Calculated properties

We ran LAK on IrPt2PdSi4 in Pm and found that its density of states within about 0.2 eV of the Fermi level is 0.220 states/eV per atom.
We ran PBEsol on ZrTeO5 in Amm2 and found that its lattice constant a is 3.868 Å, its lattice constant b is 3.908 Å, its lattice constant c is 13.40 Å, its density is 4.899 g/cm³ and its mean distance to the nearest neighbour is 1.920 Å.
We ran PBEsol on ordered GaTe0.5S0.5 in R-3m, rhombohedral and found that its volume is 20.8 Å³ per atom.
We ran WC on YAuIn in P-62m (remark: doubtful) and found that its density of states within about 0.2 eV of the Fermi level is 0.369 states/eV per atom.
When a sheet of GeSSe (on the lattice of SnSSe) is calculated with BLYP+SOC (remark: doubtful), the electron affinity is 5.53 eV.
When K2Hg3Ge2S8 in C2 (+2.25% shear strain between [001] and [010]) is calculated with PET-MAD-S 1.6 (machine-learned potential), the energy relative to the unstrained cell is 0.405 meV/atom and the shear stress is 0.230 GPa.
We ran SevenNet-l3i5 (machine-learned potential) on PbIr6Ge in P-6m2, hexagonal and found that its elastic constant C44 is 3.97 GPa.
When B11 AuTi in P4/nmm, tetragonal is calculated with LDA, the volume is 15.9 Å³ per atom. When AuTi (Pm-3m) is measured, the volume is 17.23 Å³/atom (diffraction).
When CoMgO2 in R-3m, rhombohedral is calculated with PBE, the density of states at the Fermi level is 0.697 states/eV per atom, the mean Fermi velocity is 1.380 10⁵ m/s, the spin polarisation near the Fermi level is -100 % and the largest spin moment on one atom is 2.548 μB.
We ran GW (G0W0 from LDA) on NaCl-type RbI and found that its calculated band gap is 5.87 eV. Experiment gives it a band gap of 6.1 eV (rocksalt).
When Ti3MoSi4 in Pmmm is calculated with PET-OMat-S (machine-learned potential) (remark: without LO-TO splitting), the highest zone-center phonon is 400 cm⁻¹.
We ran PBE on GaIn5Li6 in P3m1, trigonal and found that its calculated band gap is 0.00 eV.